Calculated properties

DFT-PBEsol run on In3HfZr2 [P4/mmm, #123] finished: calculated electronic band gap = 0.00 eV
DFT-PBEsol run on AlCa3N3 [P4/mmm, #123], uniaxial strain ε = -1% along [001] finished: calculated electronic band gap = 0.00 eV
rMS-RPBEl run on Ga3PSb2 [I-4m2, #119], at a pressure of 1.5 GPa finished: calculated electronic band gap = 0.30 eV
DFT-r2SCAN run on Hf2Ti [Cmmm, #65] finished: calculated electronic band gap = 0.00 eV
DFT-PBEsol run on KCu3SSe [P3m1] finished: calculated electronic band gap = 1.02 eV
DSH run on TaAsO5 [P4/nmm], -2.4% uniaxial strain along [110] finished: calculated electronic band gap = 6.96 eV
HSE06+D3(BJ) run on ZnBeS2 [P-4m2, #115] finished: calculated electronic band gap = 4.08 eV
DD-RSH-CAM run on TaLaO4 [Cmc21, #36], under biaxial strain of +3% in the (100) plane finished: calculated electronic band gap = 6.34 eV
DFT-PBEsol run on LiIr2Y2 [Immm, #71] finished: calculated electronic band gap = 0.00 eV
M06-SX run on In2O3 [P-421c] finished: calculated electronic band gap = 2.62 eV [experiment: In2O3 (Ia-3): optical gap = 3.75 eV (direct, undoped)]
DFT-HSE06 run on PtRhIr2 [I-4m2, #119] finished: calculated electronic band gap = 0.00 eV
DFT-HSE06 run on AuIrTi4 [P4/mmm, #123] finished: calculated electronic band gap = 0.00 eV
MS2 run on Ba2SrInO [P4/mmm] finished: calculated electronic band gap = 0.00 eV
SOGGA run on In2BP3 [I-4m2, #119], uniaxial strain ε = -1.5% along [001] (remark: doubtful: the gap is so narrow that the bands may be crossed or inverted) finished: calculated electronic band gap = 0.09 eV
DFT-HSE06 run on Sn2S2SeTe [P3m1, #156], in the unit cell of Zr2S2SeTe finished: calculated electronic band gap = 0.00 eV
DD-r2SCANH+SOC run on MgRb2CsBr5 [Immm, #71], +1.5% equibiaxial strain in (100), other strain components zero finished: calculated electronic band gap = 6.76 eV
DD-RSH-CAM run on SO3 [P21/c], +2.25% biaxial strain in the (001) plane, other dimensions held finished: calculated electronic band gap = 10.92 eV
MS-B86bl run on Sr2Au2PSb [Amm2] finished: calculated electronic band gap = 0.00 eV
OFR2 run on Pb5SnPt6 [R32, #155], under biaxial strain of -0.75% in the (0001) plane finished: calculated electronic band gap = 0.00 eV
mBEEF run on Cu3AsS4 [P-43m, #215], under biaxial strain of +1% in the (111) plane finished: calculated electronic band gap = 0.00 eV [experiment: unstrained Cu3AsS4 (phase not stated): band gap = 1.24 eV (298 K)]
DFT-HSE06 run on Ag3PS4 [Pmn21], +1% biaxial strain in the (100) plane, other dimensions held finished: calculated electronic band gap = 2.20 eV [experiment: unstrained Ag3PS4 (Pmn21): band gap = 2.43 eV (powder, diffuse reflectance)]
DFT-r2SCAN run on TiBiS2 [P-6m2], +5.4% shear strain between [11-20] and [0001] finished: calculated electronic band gap = 0.00 eV
AM05 run on NiCoZrHf [Amm2, #38] finished: calculated electronic band gap = 0.00 eV
SG4 run on Nb2SrBa3O9 [P-3m1, #164] finished: calculated electronic band gap = 3.08 eV